{"formula": "3R-molybdenum(IV) sulfide", "case": "2D sheet, 5 layers", "xc": "HSE06@PBE", "remark": "doubtful", "ionization energy [eV]": 5.46, "expt.": "MoS2 (2H monolayer, P63/mmc): ionisation energy = 6.02 eV (monolayer, UPS)"}
{"formula": "(010)-oriented monoclinic ordered AlP0.25As0.75 surface", "sg": "#8", "case": "9.9 Å film", "xc": "rSCAN", "ionization energy [eV]": 5.83}